1. rhombohedral vanadium diselenide (VSe₂) [R3m, #160], at 2 gigapascals: rVV10 (remark: without LO-TO splitting) highest phonon wavenumber at q = 0 (without LO–TO splitting) 322 cm-1
2. cubic boron nitride (BN) [F4̄3m, #216], -0.5% [111] uniaxial strain: DFT (PBEsol) (remark: without LO-TO splitting) highest phonon wavenumber at q = 0 (without LO–TO splitting) 1063 cm-1 [expt.: unstrained BN (zinc blende, F-43m): highest zone-centre phonon 1055 cm⁻¹ (UV Raman)]